Computed values

When CoAl₇ (#47) is calculated with MACE-MPA-0 (machine-learned potential) (remark: without LO-TO splitting), the highest Γ-point phonon frequency is 383 cm^-1.

When PtSeTe (#156) (ε_biax = -3.6% in the (101̄0) plane) is calculated with rev-vdW-DF2, the unit cell dimension c is 4.863 angstrom, the theoretical density is 10.30 g/cm³, the ⟨d_NN⟩ is 2.601 angstrom, the smallest first-neighbour distance of selenium is 2.577 angstrom, the distance from Se to its farthest first-shell neighbor is 2.618 angstrom and the lattice strain Δd/d_0 of the (101̄0) planes is 2.747 %.

We ran r²SCAN on chalcopyrite magnesium silicon nitride (remark: doubtful: it includes the strain energy of another functional's geometry) and found that its energy relative to the Pna21 phase is 33.10 meV atom⁻¹.

We ran GGA-PBEsol on Co₂Pt₂GeSi₃ (#6) and found that its cell parameter a is 5.262 angstrom, its lattice parameter b is 3.448 angstrom, its unit cell dimension c is 5.921 angstrom, its theoretical density is 10.28 g/cm³, its ⟨d_NN⟩ is 2.313 angstrom and its conventional unit cell angle β is 90.68 deg.

When SrNi₂Ge₂ (#139) (at 6 GPa) is calculated with AM05, the average DOS within approximately ±0.2 eV of the Fermi level is 0.655 states/eV per atom.

When Sc₂Ge₂Se₂S₃ (#156) (ε_biax = -0.5% in the (0001) plane) is calculated with PBEsol0, the calculated energy band gap is 1.98 eV.

We ran GGA-PBEsol on Sr2TiSnO6 (P4/mmm) (+6.75% shear strain between [110] and [001]) (remark: doubtful) and found that its directional harmonic mean hole mass ⟨1/m_h*⟩⁻¹ is 1.103 m_0.

When HfZrSi₂ (#65) (at the lattice parameters of HfTiSi₂) is calculated with GGA-PBE, the ⟨d_NN⟩ is 2.674 angstrom and the mean distance between the zirconium site and the 12 closest atoms is 2.867 angstrom.

We ran GGA-PBEsol on AuAg3 (P63/mmc) and found that its average DOS within approximately ±0.2 eV of the Fermi level is 0.299 states/eV per atom and its energy relative to the R3̄m phase is -10.56 meV atom⁻¹.

When Cd4HgSe5 (Imm2) is calculated with PET-OMat-S (machine-learned potential), the lowest zone-centre optic mode frequency (negative when imaginary) is 23.54 cm^-1.

When SnSi₅ (#156) (shear strain of +3.6% between the [0001] and [112̄0] directions) is calculated with GFN1-xTB (tight binding), the strain energy E_s is 2.905 meV atom⁻¹ and the shearing stress is 1.105 GPa.

When a sheet of InGaO2 is calculated with PBE0@PBE (remark: doubtful), the VBM depth below vacuum is 7.19 eV.

When Na₂Ti₂Sb₂O (#139) (ε_biax = +1.2% in the (001) plane) is calculated with MACE-MPA-0 (machine-learned potential), the strain energy E_s is 2.620 meV atom⁻¹ and the average in-plane stress (σ_xx + σ_yy)/2 (tensile > 0) is 1.657 GPa.

We ran PBE0 on SrCaAsI (Pmm2) and found that its calculated E_g (direct) is 2.414 eV.

When MoSeO₄ (#10) (at 7.5 GPa) is calculated with LDA, the atomic volume is 10.9 Å³ per atom.

When SiSb2 (Pa-3) is calculated with PET-OMAD-S (machine-learned potential), the K_0 is 61 GPa.

In the lab, unstrained ZrN (Fm-3m) shows a volume of 11.99 Å³/atom (diffraction). We ran GGA-PBEsol on cubic zirconium nitride (+2% axial strain in the [111] direction) and found that its atomic volume is 11.9 Å³ per atom.

When Sb₄Al₂P₃As₃ (#156) is calculated with r2SCAN0, the calculated energy band gap is 0.00 eV.

We ran PBE0 on Ga₂Al₃As₄Sb (#160) and found that its calculated energy band gap is 1.76 eV.

We ran GFN1-xTB (tight binding) on Ge₃Sn (#160) (-3% axial strain in the [112̄0] direction) and found that its strain energy E_s is 5.608 meV atom⁻¹ and its uniaxial stress σ (positive in tension) is -2.218 GPa.

We ran GGA-PBE on Zn₂MnSi (#225) (at 12 GPa) (remark: doubtful) and found that its average DOS within approximately ±0.2 eV of the Fermi level is 0.793 states/eV per atom and its average v_F is 4.491 10⁵ m/s.

We ran GGA-PBEsol on In₂Ga₃N₅ (#160) (ε_biax = -2.4% in the (0001) plane) and found that its cell parameter a is 3.234 angstrom, its unit cell dimension c is 41.49 angstrom, its theoretical density is 6.747 g/cm³, its ⟨d_NN⟩ is 1.978 angstrom, its smallest first-neighbour distance of gallium is 1.909 angstrom and its distance from Ga to its farthest first-shell neighbor is 1.975 angstrom.

When Ba₂OBr₂ (#65) is calculated with MACE-MPA-0+D3(BJ) (machine-learned potential) (remark: without LO-TO splitting), the highest Γ-point phonon frequency is 361 cm^-1.

As measured, HgTe (F-43m) has a Poisson's ratio of 0.35 (290 K, Hill average from single-crystal stiffnesses), a longitudinal speed of sound of 2.76 km/s (298 K) and a Debye temperature of 141.5 K. We ran r²SCAN on wurtzite mercury telluride and found that its c44 is 11.13 GPa, its Poisson's ratio (Hill) is 0.348, its speed of sound (longitudinal, polycrystalline) is 2.741 km/s, its speed of sound (shear waves, polycrystal) is 1.322 km/s and its Debye temperature derived from elastic moduli is 134.5 K.